{"formula": "Mg2CdSc6Zn3", "sg": "Cmmm", "xc": "r2SCAN+SOC", "average DOS within approximately ±0.4 eV of the Fermi level [states/eV per atom]": 0.808}
{"formula": "Zr4InGeN2", "sg": "P-6m2", "xc": "rVV10", "average DOS within approximately ±0.2 eV of the Fermi level [states/eV per atom]": 0.460}
{"formula": "CdHg2ZnTe3S", "sg": "Pm", "xc": "r2SCAN", "formation energy per atom [eV/atom]": -0.38}
{"formula": "TiWCAs", "sg": "P6_3mc", "xc": "PBEsol", "C33 [GPa]": 330.9, "C44 [GPa]": 174.8, "Poisson's ratio νH in the Hill approximation": 0.259, "vL (polycrystal) [km s⁻¹]": 6.110, "transverse acoustic velocity vT in polycrystalline form [km s⁻¹]": 3.485, "ΘD (elastic) [K]": 491.1}
{"formula": "W3NbC2N2", "sg": "Pmm2", "xc": "PBEsol+DMFT", "maximum long-time d-shell magnetic moment in the paramagnetic phase [μB]": 0.000, "highest instantaneous on-site magnetic moment of the d electrons [μB]": 1.635, "ratio of the quasiparticle effective mass to the band mass": 1.010}
{"formula": "AgNa2YCl6", "sg": "R3", "xc": "PBEsol", "static dielectric constant": 7.8}
{"formula": "ScBiO3", "sg": "Cc", "case": "+1.5% biaxial strain in the (001) plane", "xc": "PBE0", "mean atomic volume [Å3/atom]": 14.1, "lab value": "unstrained ScBiO3 (C2): volume 13.73 Å³/atom (diffraction)"}
{"formula": "HRhS2", "sg": "Pmn2_1", "case": "ε_biax = -1% in the (010) plane", "xc": "HSE06+D3", "remark": "without LO-TO splitting", "highest Γ-point phonon frequency [cm⁻¹]": 2673}
{"formula": "TaNi2Ga", "sg": "Fm-3m", "xc": "r2SCAN", "average DOS within approximately ±0.2 eV of the Fermi level [states/eV per atom]": 0.507, "avg. Fermi velocity vF [10⁵ m/s]": 4.027}
{"formula": "L12 Pd3Sn", "sg": "Pm-3m", "case": "+0.75% biaxial strain in the (111) plane", "xc": "SG4", "remark": "without LO-TO splitting", "highest Γ-point phonon frequency [cm⁻¹]": 207}
{"formula": "Ga4PAsSb2", "sg": "Pmm2", "case": "uniaxially strained by +1.5% along [010]", "xc": "LDA", "mean atomic volume [Å3/atom]": 24.4}
{"formula": "MgCdS2", "sg": "R3m", "case": "under 6 GPa pressure", "xc": "PBEsol", "computed min. direct gap [eV]": 2.065}
{"formula": "TiAg", "sg": "P-6m2", "case": "3 + 3 superlattice", "xc": "rMS-RPBEl", "mean atomic volume [Å3/atom]": 17.4, "lab value": "TiAg (P4/mmm): volume 17.17 Å³/atom (diffraction)"}
{"formula": "zinc-blende magnesium selenide", "case": "ε_biax = -1.5% in the (110) plane", "xc": "SCAN", "mean atomic volume [Å3/atom]": 25.7}
{"formula": "Y2Cu2Te3S", "sg": "Cm", "xc": "PBEsol", "bulk elastic modulus [GPa]": 63}
{"formula": "In2GaAl3N6", "sg": "P3m1", "xc": "MS2", "computed bandgap [eV]": 0.83}
{"formula": "HgGaBr", "sg": "P3m1", "xc": "rev-vdW-DF2", "Hill shear modulus [GPa]": 6.28, "Hill-averaged Young's modulus [GPa]": 16.67, "C11 [GPa]": 28.17, "C12 [GPa]": 12.19, "C13 [GPa]": 13.15}
{"formula": "PtPd3", "sg": "P-6m2", "xc": "SCAN", "average DOS within approximately ±0.2 eV of the Fermi level [states/eV per atom]": 1.855, "avg. Fermi velocity vF [10⁵ m/s]": 2.763, "E − E(Pm-3m) [meV atom⁻¹]": 31.05}
{"formula": "GaAl5PAs5", "sg": "P3m1", "case": "+2.4% biaxial strain in the (0001) plane, other dimensions held", "xc": "evGW0@r2SCAN", "computed bandgap [eV]": 2.07}
{"formula": "Ag2CuAl9", "sg": "P-3m1", "xc": "PET-OMat-S (machine-learned potential)", "remark": "without LO-TO splitting", "highest Γ-point phonon frequency [cm⁻¹]": 306}
{"formula": "TiP2O6F2", "sg": "P-3m1", "xc": "SevenNet-l3i5+D3(BJ) (machine-learned potential)", "lowest zone-center optical phonon frequency (negative if imaginary) [cm⁻¹]": -37.61}
{"formula": "Li2MgGeSe4", "sg": "I-4", "xc": "PBEsol", "formation energy per atom [eV/atom]": -0.88}
{"formula": "CuAu-type copper indium disulfide", "xc": "r2SCAN", "mean atomic volume [Å3/atom]": 21.2, "lab value": "CuInS2 (I-42d): volume 21.20 Å³/atom (diffraction)"}
{"formula": "ZrTiAu8", "sg": "P4/m", "xc": "LDA", "remark": "doubtful: it includes the strain energy of another functional's geometry", "formation energy per atom [eV/atom]": -0.41}
{"formula": "HfTi4Mn", "sg": "C2/m", "case": "-3.6% biaxial strain in the (001) plane, other dimensions held", "xc": "PBEsol", "average DOS within approximately ±0.2 eV of the Fermi level [states/eV per atom]": 0.845, "E_strained − E_unstrained [meV atom⁻¹]": 45.36, "average in-plane stress (tensile positive) [GPa]": -13.43}
{"formula": "Sr3Se2Te", "sg": "P-3m1", "xc": "PET-OMAD-S (machine-learned potential)", "lowest zone-center optical phonon frequency (negative if imaginary) [cm⁻¹]": 70.69, "mean phonon thermal conductivity κph at a temperature of 300 K [W/m·K]": 6.407, "in-plane (⊥ c) lattice thermal conductivity at 300 K [W/m·K]": 6.409, "c-axis lattice thermal conductivity at 300 K [W/m·K]": 6.403, "directionally averaged lattice thermal conductivity at 300 K without isotope scattering [W/m·K]": 6.598}
{"formula": "TaW2Nb", "sg": "Pm", "case": "in the TaW2Mo lattice", "xc": "optB86b-vdW", "average DOS within approximately ±0.2 eV of the Fermi level [states/eV per atom]": 0.650, "avg. Fermi velocity vF [10⁵ m/s]": 6.266}
{"formula": "Hf3TiO8", "sg": "C2/m", "case": "ε_biax = -0.8% in the (001) plane", "xc": "r2SCAN", "a [angstrom]": 9.450, "cell parameter along the b axis [angstrom]": 6.268, "cell parameter along the c axis [angstrom]": 4.833, "mass density [g/cc]": 8.252, "average nearest-neighbor distance ⟨dNN⟩ [angstrom]": 2.010, "shortest O–X distance (X in the first shell) [angstrom]": 1.971}
{"formula": "NbW4Mo", "sg": "Amm2", "xc": "vdW-DF3-opt2", "average DOS within approximately ±0.4 eV of the Fermi level [states/eV per atom]": 0.467}
{"formula": "Ga4N2PAs", "sg": "I-42m", "xc": "r2SCAN", "mass density [g/cc]": 5.379, "average nearest-neighbor distance ⟨dNN⟩ [angstrom]": 2.121, "a [angstrom]": 5.044, "cell parameter along the c axis [angstrom]": 10.02, "mean distance between the gallium site and the 4 closest atoms [angstrom]": 2.188}
{"formula": "Ag2CdGeSeTe3", "sg": "Cm", "case": "uniaxially strained by +2% along [100]", "xc": "rSCAN", "remark": "doubtful: the gap is so narrow that the bands may be crossed or inverted", "computed min. direct gap [eV]": 0.138}
{"formula": "BaCaO2", "sg": "P4/mmm", "xc": "r2SCAN", "remark": "doubtful: two programs disagree under PBEsol", "mixing enthalpy with respect to Fm-3m BaO and Fm-3m CaO [meV atom⁻¹]": 199.3}